## Hf$_2$TiSiO$_8$ in No. 119, gap: G0W0
the Bethe-Salpeter equation (on r2SCAN's bands) results
binding energy of the lowest singlet exciton by the Bethe-Salpeter equation: 0.798 eV
height of the first bright exciton above the lowest singlet: 0.000 meV
separation of the lowest singlet from the first that isn't dark: 0.000 meV
total oscillator strength of the first bright exciton: 1.01 per nm³
best-polarised oscillator strength of the first bright exciton: 3.0 per nm³
height of the lowest singlet exciton above the lowest triplet: 262.7 meV

## BaZnTe2O7 in Ama2
DFT-r2SCAN results
electronic permittivity by r2SCAN: 3.98

## BaSrS$_2$ in No. 166
DFT-HSE06 results
magnetic moment: 0.0 μB per atom

## LiBi(CO3)2 in R-3
DD-r2SCANH with spin-orbit coupling results
excess of the least direct gap over the band gap by DD-r2SCANH: 0.11 eV

## Ga$_2$PSCl in No. 31
r2SCAN+D4 results
density: 3.50 g/cm³
energy above competing phases: 4 meV/atom

## ThGa$_2$ in No. 141
DFT-r2SCAN results
phonon-limited resistivity at 300 K along the best direction in r2SCAN: 31.61 μΩ cm
ratio of the highest to the lowest resistivity by direction in r2SCAN: 1.07
phonon-limited resistivity at 77 K by Ziman's formula in r2SCAN: 6.18 μΩ cm
rise of the phonon-limited resistivity with temperature at 300 K in r2SCAN: 0.35 % per K
Drude lifetime of the electrons at 300 K in r2SCAN: 51.6 fs
plasma energy in r2SCAN: 1.71 eV

## BaMg2Sb2 in I4/mmm
r2SCAN+rVV10 results
volume: 30 Å³ per atom
measured: BaMg2Sb2 (P-3m1): volume = 31.92 Å³/atom (diffraction)

## CaTiSi$_2$O$_7$·3H$_2$O in No. 1
DFT-r2SCAN results
volume: 10 Å³ per atom

## Li$_2$AlSb in No. 216
DFT-PBEsol results
magnetic moment: 0.0 μB per atom

## CsKWO$_4$ in No. 63
DFT-r2SCAN results
electronic permittivity: 2.52
lowest optical vibration at Γ: 16 cm⁻¹
highest vibration at Γ, with the longitudinal shift: 941 cm⁻¹

## BaSnF6 (barium hexafluorostannate) in R-3
DFT-r2SCAN results
magnetic moment: 0.0 μB per atom

## cesium lead trifluoride (CsPbF$_3$) in No. 38
r2SCAN+rVV10 results
lowest optical vibration at Γ: -30 cm⁻¹
highest vibration at Γ, with the longitudinal shift: 369 cm⁻¹

## Li$_3$NbS$_4$ in No. 215
r2SCAN+rVV10 results
volume: 27 Å³ per atom

## SnSbTe in No. 156
DFT-PBEsol results
density: 6.62 g/cm³
states at Fermi level: 0.03 per eV per atom

## PtSiS in No. 14
DFT-r2SCAN results
formation energy: -0.8 eV per atom

## Ca$_5$Au$_2$Te$_2$ in No. 166
r2SCAN+rVV10 results
density: 4.98 g/cm³
energy above competing phases: 141 meV/atom
cohesive energy: 3.74 eV/atom
states at Fermi level: 0.41 per eV per atom

## Rb3AgSn4 in Pmmn
DFT-HSE06 results
computed band gap: 0.9 eV

## Hg$_2$SnF$_3$ in No. 166
r2SCAN+rVV10 results
volume: 17 Å³ per atom

## SO$_4$Br$_2$ in No. 43
r2SCAN+rVV10 results
formation energy: -0.6 eV per atom

## zinc blende tin antimonide
r2SCAN+rVV10 results
share of sunlight that a flat surface absorbs: 56 %
plasmonic quality −ε1/ε2 at 633 nm: 0.00
reflectance at 633 nm: 34 %
transmittance of daylight through a film 10 nm thick: 36 %
contrast of the reflectance between polarisations at 633 nm: 0 points
ratio of the second-greatest to the greatest of the three principal plasma energies: 1

## trinickel boride (Ni$_3$B) in No. 62
DFT-r2SCAN results
root-mean-square Fermi velocity: 2.56 10⁵ m/s

## LiPt8Ga16 in Fm-3m
DFT-r2SCAN results
magnetic moment: 0.0 μB per atom

## Ni$_3$InGaS$_2$ in No. 166
DFT-r2SCAN results
phonon-limited resistivity at 300 K along the best direction in r2SCAN: 22.14 μΩ cm
ratio of the highest to the lowest resistivity by direction in r2SCAN: 1.58
phonon-limited resistivity at 77 K by Ziman's formula in r2SCAN: 4.27 μΩ cm
rise of the phonon-limited resistivity with temperature at 300 K in r2SCAN: 0.37 % per K
Drude lifetime of the electrons at 300 K: 19.5 fs
plasma energy in r2SCAN: 3.15 eV

## Tm2NiAs2 in P63/mmc
r2SCAN, Reuss's bound at 300 K results
Reuss bulk modulus at 300 K by r2SCAN: 103.1 GPa